1. Ga4Ir5SiO20 (No. 65): r²SCAN bulk modulus 234 GPa
2. Sr3LaAl8Th4O24 (No. 155): r²SCAN+U magnetic moment 0.02 μB per atom
3. Sr3La3Sc3Ge2SiO18 (No. 143), (01-11) facet: r²SCAN surface energy σ 1.24 J m-2
4. Zr5W3Re4Si6 (No. 38), (211) facet: r²SCAN surface energy σ 2.79 J m-2
5. Ba3V6O17(O2) (No. 1): r²SCAN D_calc 3.95 g/cm3, E_hull (compound itself excluded from the hull) 31 meV atom⁻¹, atomization energy per atom 5.86 eV/atom
6. Sr3B2N4 (No. 227): evGW0 theoretical band-gap energy 3.96 eV
7. Th6Zn3Ga2Al2Si7 (No. 156): r²SCAN mean atomic volume 21.2 Å3/atom
8. Sc3GaAs4 (No. 215): r²SCAN theoretical band-gap energy 1.02 eV
9. gadolinium oxytelluride (No. 139): r²SCAN+rVV10 magnetic moment 0.00 μB per atom
10. Sr3Al2N4 (No. 52): r²SCAN D_calc 4.40 g/cm3, E_hull (compound itself excluded from the hull) -31 meV atom⁻¹, atomization energy per atom 4.74 eV/atom; vs expt.: Sr3Al2N4 (orthorhombic): density 4.38 g/cm³ (single crystal, calculated from lattice parameters)
11. NiRhTaTe2 (No. 62): r²SCAN shear modulus G 17 GPa, elastic modulus (E) 45 GPa
12. TiP2 (Pnma), (011) surface: r²SCAN surface energy σ 1.20 J m-2
13. RbMgVO4 (Pnma): r²SCAN mean atomic volume 18.4 Å3/atom
14. Ca15Sn16OsO48 (No. 146): B3LYP theoretical band gap with SOC 1.53 eV, D_calc 5.29 g/cm3, E_hull (compound itself excluded from the hull) 38 meV atom⁻¹
15. ZrNb2C2 (Fddd): r²SCAN mean atomic volume 13.9 Å3/atom
16. Mg2Mo3O8 (P63mc), start: r²SCAN: GW (G0W0 from r²SCAN) theoretical band-gap energy 3.20 eV
17. Ta2Co3Al (No. 194), (11-23) facet: r²SCAN surface energy σ 2.78 J m-2
18. Ca15Ge9O32 (P1): r²SCAN E_hull (compound itself excluded from the hull) 32 meV atom⁻¹, atomization energy per atom 5.50 eV/atom
19. PrSc7Hf8N16 (No. 12): r²SCAN D_calc 9.24 g/cm3, E_hull (compound itself excluded from the hull) 37 meV atom⁻¹, D(EF) 0.21 per eV per atom
20. LiMgTiSbO6 (No. 146): r²SCAN mean atomic volume 10.7 Å3/atom
21. Fe3SnGe (No. 166), (10-11) facet: r²SCAN work function φ 4.62 eV
22. Ti2CuHg (P4/nmm): r²SCAN mean atomic volume 16.4 Å3/atom
23. Ca4Ta2O9 (No. 165): a hybrid's calculation of manganese's light (HSE06 ΔSCF on r²SCAN+U's structure, scaled to measurement) emission energy Eem of Mn²⁺ 2 eV
24. K2Nb3S6 (P63/mcm), (0001) surface: r²SCAN work function φ 1.25 eV
25. Y3AgO6 (P-1): HSE theoretical direct band gap 2.62 eV
26. NbCo2Zn (No. 225): r²SCAN shear modulus G 99 GPa, elastic modulus (E) 250 GPa
27. indium(I) chloride (No. 63): r²SCAN+rVV10 bulk modulus 21 GPa
28. forsterite (magnesium orthosilicate), sodium in an interstitial position: r²SCAN, against HSE06's band edges donor transition level below the conduction band minimum 0.71 eV, deepest defect level measured from the nearest band edge 0.71 eV
29. Ag2Pd2O7 (Fd-3m), neutral O vacancy, O-rich: r²SCAN defect formation energy 0.45 eV
30. Tl3InZr2O10 (No. 2): r²SCAN bulk modulus 146 GPa
31. pre-perovskite lead titanate (No. 87): r²SCAN D_calc 6.84 g/cm3, E_hull (compound itself excluded from the hull) 5 meV atom⁻¹, atomization energy per atom 5.74 eV/atom; vs expt.: PbTiO3 (macedonite, tetragonal, P4mm): density 7.82 g/cm³ (natural mineral)
32. Ta6Ga2Ge9As (C2): r²SCAN elastic modulus (E) 282 GPa